[r²SCAN] tetragonal PdTl2Cl4 (space group P4/mmm, #123): volume = 30.9 Å³ per atom; vs experiment: volume 31.39 Å³/atom (diffraction)
[r²SCAN] orthorhombic TlCd2PtPd6 (space group Cmmm, #65), nonmagnetic calculation: shear modulus = 34 GPa, Young's modulus = 95 GPa